DFT results

Formula & Space group & Functional & Remark & Average volume per atom [Å3/atom] & measured \\
\hline
rhombohedral PbCsF3 & - & SevenNet-0 (machine-learned potential) & doubtful & 23.1 & volume = 21.84 Å³/atom (diffraction) \\
Ag6Co2Ti3Zr5 & I4mm & EAM (force field) & - & 18.3 & - \\